DFT results

According to DFT-r2SCAN, cubic LiCa4B3N6 (Im-3m) has a formation energy of -1.34 eV atom⁻¹.
At the PET-MAD-S 1.6+D3(BJ) (machine-learned potential) level, monoclinic Bi3SbSe3Te3 (Pm) shows a formation energy of -0.31 eV atom⁻¹.
According to DFT (LDA), Ga2Al3As5 (R3m) (remark: doubtful: it includes the strain energy of another functional's geometry) has a formation energy of -0.41 eV atom⁻¹.
According to AM05, cubic Rb2KScH6 (Fm-3m) (remark: doubtful: it includes the strain energy of another functional's geometry) has a formation energy of -0.23 eV atom⁻¹.
According to MACE-MPA-0 (machine-learned potential), monoclinic Sn4SiGeN8 (Pm) has a formation energy of -0.02 eV atom⁻¹.
According to revPBE, orthorhombic TaWMo2Si8 (Cmm2) (remark: doubtful: it includes the strain energy of another functional's geometry) has a formation energy of -0.39 eV atom⁻¹.
According to DFT-PBEsol, trigonal NiCuSb2 (P-3m1) has a formation energy of -0.16 eV atom⁻¹.
At the DFT-r2SCAN level, rhombohedral V3Sb2 (R-3m) shows a formation energy of -0.21 eV atom⁻¹.
At the DFT-PBEsol level, orthorhombic Ca2HfZrS6 (Pmc21) shows a formation energy of -1.82 eV atom⁻¹.
According to DFT-PBE, orthorhombic Cu3AsS4 has a formation energy of -0.21 eV atom⁻¹. As measured, it has a formation enthalpy of -172.2 kJ/mol, or -0.2231 eV/atom (powder, 298 K, EMF).
At the DFT-PBE level, TaTiO4 (Cmmm) shows a formation energy of -2.86 eV atom⁻¹.
According to DFT-PBEsol, monoclinic Ti3ZrCrN5 (Cm) has a formation energy of -1.62 eV atom⁻¹.